Simulation summary

When Li5AlO4 (Ccc2) is calculated with a learned potential, on a structure that the potential relaxed and DFT didn't, the V_MLIP (MLIP-relaxed geometry, not DFT-relaxed) is 9.07 A^3/atom, the energy of formation ΔE_f from a machine-learned interatomic potential at the geometry optimized with that potential rather than DFT is -2.480 eV/atom and the ML-potential decomposition energy (negative if stable, structure relaxed by the potential and not by DFT) is 38 meV atom⁻¹. As measured, Li5AlO4 (Pmmn) has a volume of 9.35 Å³/atom (diffraction).